Computed values

| formula | space group | experiment | method | result |
|---|---|---|---|---|
| Ca2N | R-3m, no. 166 | - | PBE | magnetic moment 0.00 μ_B/atom |
| Sr3VHO4 | Pmmm | - | r2SCAN | volume per atom 14.0 Å³ per atom |
| Cs4Pb4Sn5 | I4mm, no. 107 | - | r2SCAN | volume per atom 46.8 Å³ per atom |
| Li2CaSiO4 | I-42m, no. 121 | - | the RPA on formation and cohesion (on PBEsol's orbitals) | formation energy in the random phase approximation -2.91 eV per atom; cohesive energy in the random-phase approximation 5.21 eV per atom |
| S8O | P-1, no. 2 | - | r2SCAN+D4 | magnetic moment 0.00 μ_B/atom |
| Cs3AlO3 | C2/m | - | r2SCAN+rVV10 | volume per atom 22.2 Å³ per atom |
| PdO2 | P63mc | - | HSE06 | theoretical band gap 2.53 eV |
| half-Heusler ZrNiSi | - | - | r2SCAN | magnetic moment 0.00 μ_B/atom |
| Cu2FeGeTe4 | I-42m, no. 121 | - | r2SCAN | magnetic moment 0.00 μ_B/atom |
| Li3Ni2Si2 | R-3m | - | r2SCAN | magnetic moment 0.00 μ_B/atom |
| KNaMnI4 | P-4 | - | r2SCAN | volume per atom 44.4 Å³ per atom |
| SrZnPF | P4/nmm, no. 129 | - | DD-r2SCANH with spin-orbit coupling | Eg^dir − Eg (DD-r2SCANH) 0.00 eV |
| Mn2OSe | P-4m2, no. 115 | - | HSE06 | maximum local magnetic moment 3.98 Bohr magnetons; volume magnetization μ0M 0.00 T; E(lowest non-FM order) − E(FM) -216 meV per magnetic atom |
| Gd2C | Fd-3m | - | r2SCAN | volume per atom 23.2 Å³ per atom |
| TlBi2O4Br | P4/mmm, no. 123 | - | r2SCAN+rVV10 | bulk elastic modulus 77 GPa |
| CsCu3O2 | P-3m1, no. 164 | volume = 21.65 Å³/atom (diffraction) | r2SCAN | volume per atom 21.0 Å³ per atom |